DFT results

Compound  Space group  Theory  V/N [Å3/atom]  measured
rock-salt YS  Fm-3m  RPBE  22  volume 20.65 Å³/atom (diffraction)
orthorhombic CaGeO3 perovskite  -  r2SCAN0  10  volume 10.32 Å³/atom (diffraction)
MnBiO3  C2/c, #15  BEEF-vdW  13  -
MgCu2-type Al2Sc  -  r2SCAN0  18  -
SiI4  Pa-3, #205  HSE06  55  volume 42.98 Å³/atom (diffraction)
alpha-Al2O3  R-3c, #167  PBE+D3  9  volume 8.48 Å³/atom (diffraction)
Lu  P63/mmc  PBEsol, at 300 K with vibrations, on the crystal relaxed again in that  28  volume 29.69 Å³/atom (diffraction)
zircon-type YbPO4  -  r2SCAN+D4  11  volume 11.52 Å³/atom (diffraction)
InAgTe2  I-42d, #122  vdW-DF3-opt2  34  volume 33.02 Å³/atom (diffraction)
MnB4  P2_1/c, #14  HSE06  7  MnB4 (C2/m): volume 7.33 Å³/atom (diffraction)
alpha-CuN3  -  PBE+D3  13  -
VDyO4  I4_1/amd, #141  r2SCAN+D4  13  volume 13.42 Å³/atom (diffraction)
CsSmCdSe3  Cmcm  BEEF-vdW  34  volume 31.66 Å³/atom (153 K, diffraction)
alpha-Zr  -  vdW-DF2  25  volume 23.28 Å³/atom (diffraction)
β-Mo2Bi2O9  -  RPBE  17  volume 14.81 Å³/atom (diffraction)
antifluorite Li2Te  Fm-3m, #225  vdW-DF3-opt2  23  volume 22.93 Å³/atom (diffraction)
CsGeI3  R3m, #160  r2SCAN  45  volume 42.79 Å³/atom (293 K, diffraction)
B2 AgLa  -  r2SCAN+D3  27  volume 26.58 Å³/atom (diffraction)
cubic Laves phase Ir2La  -  PET-OMATPES (a learned potential that was trained on r2SCAN), at its own relaxed structure and not DFT's  19  volume 18.92 Å³/atom (diffraction)
γ′-AlNi3  Pm-3m, #221  r2SCAN  11  -
B2 CsI  -  r2SCAN  49  volume 47.62 Å³/atom (diffraction)
Ba2NiWO6  Fm-3m  HSEsol  13  volume 13.12 Å³/atom (diffraction)
In2HgS4 thiospinel  -  r2SCAN+rVV10  23  volume 22.57 Å³/atom (diffraction)
NdB6  Pm-3m, #221  vdW-DF-cx  10  volume 10.05 Å³/atom (diffraction)
CsHoZnTe3  Cmcm  PBEsol  35  volume 35.31 Å³/atom (153 K, diffraction)
FeSi-type RuGe  -  PBEsol  14  -
NaInTe2O6  Pbca, #61  HSEsol  15  volume 14.96 Å³/atom (298 K, diffraction)
mullite-type Fe4Bi2O9  -  vdW-DF2  15  volume 13.34 Å³/atom (diffraction)
cubic NbKO3  -  revPBE  13  NbKO3 (P4mm): volume 12.98 Å³/atom (diffraction)
rock-salt YSb  Fm-3m, #225  optB86b-vdW  29  volume 29.28 Å³/atom (diffraction)
monoclinic HfO2  P21/c  MACE-MPA-0 (a learned potential that was trained on PBE), at its own relaxed structure and not DFT's  12  volume 11.53 Å³/atom (diffraction)
EuKGeS4  P2_1, #4  BEEF-vdW  28  volume 25.33 Å³/atom (167 K, diffraction)